First-principles data

compound	symmetry	case	lab value	functional	remark	result
orthorhombic PbCaO3	-	-	-	PBE0	without LO-TO splitting	ω_max(Γ) 635 cm^-1
alpha-MnO2	-	-	thermal conductivity = 0.65 W/(m K) (α, 300 K, n-type, hydrothermally synthesized sample)	r2SCAN+U	without scattering by spins	κph,a (300 K, r2SCAN+U BTE) 35.97 W/(m K); r2SCAN+U phonon thermal conductivity in the b direction at room temperature from the Boltzmann transport equation 35.97 W/(m K); κL along c at room temperature (r2SCAN+U, phonon BTE) 111.13 W/(m K); largest principal value of the r2SCAN+U BTE lattice thermal conductivity tensor at room temperature 111.13 W/(m K); r2SCAN+U BTE mean phonon thermal conductivity at room temperature neglecting phonon-isotope scattering 61.11 W/(m K)
InKSe2	I-42d, #122	-	InKSe2 (C2/c): optical gap = 2.71 eV (at an unstated temperature, from a Tauc plot of absorption, on a film)	HSE06+D3	-	calculated smallest direct band-gap energy Eg,dir 2.26 eV; calculated band gap with SOC 2.23 eV; crystallographic density Dx 4.27 g cm⁻³; signed distance to the hull of all other phases (positive above) 71 meV/atom
In4As3P	Pmm2	-	-	hybrid DFT (HSE06)	-	calculated electronic band gap 0.64 eV
orthorhombic perovskite InPrO3	-	-	-	a thermal average over PBEsol's bands (fitted to HSE06's)	-	electron conductivity effective mass (HSE06) 0.400 m_0
Te2O5	P21, #4	-	-	strained cells' stresses (r2SCAN+rVV10)	-	longitudinal modulus used as AMSET input 118 GPa
Ta5Ti2	I4/mmm, #139	-	-	DFT (r2SCAN)	-	K0 162 GPa
ZnCa2Te2S	Cmc21, #36	temperature: 300	-	hybrid DFT (HSE06)	-	lattice thermal cond. κ_latt ∥ c (T = 300 K, HSE06, Boltzmann eq.) 3.37 W/(m K)
Pb3CrO6	Cmc21	-	-	DFT (r2SCAN)	-	atomic volume 17.3 Å³ per atom
VK2S2F	P2/m, #10	temperature: 300	-	Boltzmann equation in r2SCAN	without scattering by spins	lattice thermal conductivity (κxx + κyy + κzz)/3 at room temperature in r2SCAN 0.787 W/(m K); κ_lat along the lowest-conductivity axis (T = 300 K, BTE, r²SCAN) 0.37 W/(m K); lattice thermal conductivity anisotropy ratio κ_max/κ_min at room temperature (BTE, r2SCAN) 4.26
Mg2Ti3O8	P63mc	gap: HSE06, wavelength: 589, thickness: 500	-	r2SCAN with independent particles and HSE06's gap, at 589 nm	-	refractive index n at 589 nm (below the direct band gap) 2.16; double refraction at 589 nm (if that is longer than the direct-gap wavelength) 0.256
FeAl4Si	I4/mcm	(100) surface, no spin	-	DFT (r2SCAN)	-	surface energy 1.51 J/m^2
half-Heusler ScPtSb	F-43m	-	-	hybrid DFT (HSE06)	-	lattice thermal conductivity along the a axis at room temperature from the Boltzmann transport equation with HSE06 13.94 W/(m K); b-axis lattice thermal conductivity at room temperature (HSE06, phonon BTE) 13.94 W/(m K); lattice thermal cond. κ_latt ∥ c (T = 300 K, HSE06, Boltzmann eq.) 13.94 W/(m K); phonon mean free path at which the normalized cumulative κL reaches 0.5 (BTE with HSE06, T = 300 K) 91.5 nm; average lattice thermal conductivity without isotope scattering at room temperature from the Boltzmann transport equation using HSE06 14.03 W/(m K); four-phonon contribution to the total scattering rate of heat-carrying phonons at room temperature (HSE06) 3.9 %
ZrTe4	P4/mcc, #124	-	-	r2SCAN+rVV10	-	atomic volume 31.5 Å³ per atom
melilite-type Be2Y2GeO7	-	-	-	DFT (r2SCAN)	-	r2SCAN high-frequency relative permittivity 3.53
ZnCd3S4	I-42m, #121	-	-	HISS	-	HISS-predicted energy gap 2.80 eV; calculated difference between the lowest direct and fundamental band gaps (E_dir − Eg) in HISS 0.00 eV
CaO3	Aea2, #41	-	-	r2SCAN+U+rVV10	-	K0 85 GPa
Bi4SeS2	R-3m	-	-	rev-vdW-DF2	-	ΔHf -0.26 eV/atom
VSiO3	R-3, #148	-	-	r2SCAN+U	-	K0 228 GPa
Sn2OF5	C2/m	-	-	r2SCAN+rVV10	-	crystallographic density Dx 5.16 g cm⁻³; signed distance to the hull of all other phases (positive above) -13 meV/atom; cohesive energy per atom 4.31 eV/atom
Mn6LaGe6	Cmmm, #65	-	-	r2SCAN+DMFT at 600 K with a fixed double counting, paramagnetic, with an assumed rate for phonons	-	ρ(T = 600 K) calculated within DMFT 231 μΩ-cm; Seebeck coefficient S at T = 600 K from dynamical mean-field theory -8.4 μV/K
ZnO	F-43m	-	ZnO (wurtzite, P63mc): formation enthalpy = -83.2 kcal/mol, or -1.8 eV/atom	DFT (r2SCAN)	-	ΔHf -1.62 eV/atom
InBiBa2S5	Cmc21, #36	-	-	r2SCAN+rVV10	-	G-modulus 23 GPa; modulus of elasticity in tension 60 GPa
Sc5SeS4	R-3m, #166	-	-	DFT (r2SCAN)	-	ρ(300 K) 48.6 μΩ-cm
Ba5Si8O21	C2/c, #15	-	Ba5Si8O21 (C2/c): density = 3.93 g/cm³ (Eu-doped)	r2SCAN0	-	calculated smallest direct band-gap energy Eg,dir 7.39 eV; crystallographic density Dx 3.92 g cm⁻³; signed distance to the hull of all other phases (positive above) 4 meV/atom
Al4InNi5	P4/mmm, #123	-	-	DFT (r2SCAN)	-	G-modulus 70 GPa; modulus of elasticity in tension 184 GPa
GaTb3O6	Cmc21, #36	-	-	DFT (r2SCAN)	-	largest eigenvalue of κ_lat (r2SCAN, phonon BTE, T = 300 K) 7.21 W/(m K)
Sc2NiAs	Amm2	-	-	r2SCAN+rVV10	-	atomic volume 17.5 Å³ per atom
CrCuO2	R-3m, #166	-	volume = 10.91 Å³/atom (diffraction)	r2SCAN+U	-	atomic volume 10.9 Å³ per atom
Np2C3	I-43d, #220	-	density = 12.785 g/cm³ (X-ray)	DFT (r2SCAN)	-	crystallographic density Dx 12.14 g cm⁻³; signed distance to the hull of all other phases (positive above) -39 meV/atom; cohesive energy per atom 6.62 eV/atom; DOS at the Fermi level 0.42 per eV per atom
NdNaBr4	P2/c, #13	-	-	r2SCAN+rVV10	-	K0 20 GPa
ZnPdF6	R-3	-	-	rev-vdW-DF2	-	ΔHf -1.75 eV/atom